At the PET-MAD-S 1.6 (machine-learned potential) level, Ag₂CuAu₃ (P3m1) shows a heat of formation of 0.02 eV/atom. According to LDA, Pt₂NiAl₃ (P4̄m2) has an electronic density of states near the Fermi level (within about 0.4 eV) of 0.493 states/eV per atom. At the r2SCAN level, NiZn₂O₄ (Imma) shows a length of lattice vector a of 5.760 Å, a b lattice parameter of 5.796 Å, a unit cell dimension c of 8.518 Å, a mass density of 5.920 g cm⁻³, a mean NN distance of 1.911 Å and a shortest Ni–neighbor distance in the first coordination shell of 1.870 Å. According to vdW-DF3-opt1, AsNS₂F₆ (C2/m) (at 2 GPa) has a cell volume per atom of 14.0 A^3/atom. According to optPBE-vdW, CoAgSn6 (R-3) has a cell volume per atom of 25.4 A^3/atom. At the HSE06+D3(BJ) level, C₁₂H₁₂Br₄CuN₂ (P1̄) (+1.6% biaxial strain in the (100) plane) (remark: doubtful: a missing or small moment may come from starting with too little spin, or none) shows an electronic density of states near the Fermi level (within about 0.4 eV) of 0.065 states/eV per atom. At the MACE-MPA-0 (machine-learned potential) level, CdH₁₂TeO₉ (R3) (on the lattice of MgH12TeO9) shows a Hill shear modulus of 14.21 GPa, a VRH-averaged elastic modulus E of 38.36 GPa, a c11 of 81.97 GPa, a c12 of 45.59 GPa, a c13 of 20.88 GPa and a c33 of 58.41 GPa. At the GFN1-xTB (tight binding) level, MgMo₅S₈ (F4̄3m) (remark: without LO-TO splitting) shows a top zone-centre optical mode of 477 cm^-1. At the PBEsol level, CuAuAgSn₂ (P3m1) shows a heat of formation of 0.06 eV/atom. According to SevenNet-l3i5 (machine-learned potential), Nb₂Mo₅ (I4/mmm) has a heat of formation of -0.10 eV/atom. At the HISS level, CH₆F₆N₃P (R3̄m) shows a computed bandgap energy of 8.12 eV. At the SevenNet-l3i5 (machine-learned potential) level, ScRhGa (Pnma) shows a cell volume per atom of 17.2 A^3/atom. At the PBEsol level, BaIn₆Si₂ (P4/mmm) (on the lattice of BaIn6Al2) shows an electronic density of states near the Fermi level (within about 0.2 eV) of 0.513 states/eV per atom. According to PBEsol, YCrRh₆ (P4/mmm) (remark: without LO-TO splitting) has a top zone-centre optical mode of 251 cm^-1. According to PBEsol, ordered Ta₀.₅Nb₀.₅Pd₃ (P6̄m2) (-2% biaxial strain in the (11-20) plane) has an electronic density of states near the Fermi level (within about 0.2 eV) of 0.554 states/eV per atom, a strain energy per atom of 15.73 meV atom⁻¹ and an average in-plane stress (σ_xx + σ_yy)/2 (tensile > 0) of -8.420 GPa. At the HSE06+D3 level, C₈H₈ClNO₆ (P1̄) (at 2 GPa) shows a cell volume per atom of 9.1 A^3/atom. Measurements on C8H8ClNO6 (P-1) at ambient pressure find a volume of 10.37 Å³/atom (223 K, diffraction). According to PET-OMat-S (machine-learned potential), HfFePtSi2 (I-4m2) has a c44 of 82.16 GPa, a Poisson's ratio (Voigt–Reuss–Hill average) of 0.306, a polycrystalline P-wave velocity of 5.207 km/s, an aggregate shear-wave velocity V_S of 2.752 km/s and a θ_D from elastic constants of 373.7 K. At the r2SCAN-L level, Pt₄ZnO₈ (R3̄m) (on the lattice of Ni4ZnO8) shows a computed bandgap energy of 0.00 eV. According to PBEsol, anticotunnite Mg₂Si (+1.6% uniaxial strain along [001], other dimensions held) has an electronic density of states near the Fermi level (within about 0.4 eV) of 0.242 states/eV per atom, a strain energy per atom of 1.914 meV atom⁻¹ and an applied uniaxial stress (σ > 0 for tension) of 1.848 GPa. At the SevenNet-l3i5 (machine-learned potential) level, Sr₄Cr₂C (I4₁/amd) (remark: not the ground state) shows a c44 of 21.09 GPa, a Poisson's ratio (Voigt–Reuss–Hill average) of 0.216, a polycrystalline P-wave velocity of 3.564 km/s, an aggregate shear-wave velocity V_S of 2.144 km/s and a θ_D from elastic constants of 220.0 K. At the Stillinger-Weber (force field) level, zinc-blende CdTe shows a polycrystalline P-wave velocity of 3.435 km/s, an aggregate shear-wave velocity V_S of 1.843 km/s and a θ_D from elastic constants of 189.2 K. In the lab, it shows a longitudinal speed of sound of 3.4 km/s (zincblende, 300 K), a transverse speed of sound of 1.7 km/s (zincblende, 300 K) and a Debye temperature of 158 K (from elastic constants, from measured elastic constants). According to LAK, SnSiAs2 (I-42d) has an electronic density of states near the Fermi level (within about 0.2 eV) of 0.077 states/eV per atom. At the rMS-RPBEl level, La₄NbZrO₁₀ (Amm2) (remark: doubtful: it includes the strain energy of another functional's geometry) shows a heat of formation of -3.11 eV/atom. At the r2SCAN level, MnFeCu₂Te₄ (P4̄2m) shows an electronic density of states near the Fermi level (within about 0.4 eV) of 0.514 states/eV per atom and a maximum local spin moment of 3.907 Bohr magnetons. At the SCAN level, Cd2Hg2S3Te (Pmmm) shows an electronic density of states near the Fermi level (within about 0.2 eV) of 0.209 states/eV per atom. At the HSE06 level, BaZnS₂O₈ (P3̄) shows a cell volume per atom of 13.7 A^3/atom. At the PET-OMAD-S (machine-learned potential) level, Sc₄In₂GaN₇ (I4mm) (+0.8% uniaxial strain along [001]) shows a cell volume per atom of 11.4 A^3/atom. At the r2SCAN level, Li3Ag2Cu (Amm2) shows an electronic density of states near the Fermi level (within about 0.2 eV) of 0.295 states/eV per atom. According to HSE06, AlTaO₄ (P2₁/c) has a computed bandgap energy of 5.18 eV. According to PBEsol, GdSc2ZnN (P4/mmm) (at 10 GPa) has an electronic density of states near the Fermi level (within about 0.2 eV) of 0.724 states/eV per atom, a spin polarisation of the electronic states near the Fermi level of -21.04 % and a maximum local spin moment of 6.910 Bohr magnetons. According to PBEsol, Fe7Ni2 (P-3m1) (remark: without LO-TO splitting) has a top zone-centre optical mode of 277 cm^-1. According to PBEsol, Ir₆GaAl₅ (Cmmm) has a frequency of the lowest Γ-point optical mode (negative values denote imaginary frequencies) of 102.1 cm^-1.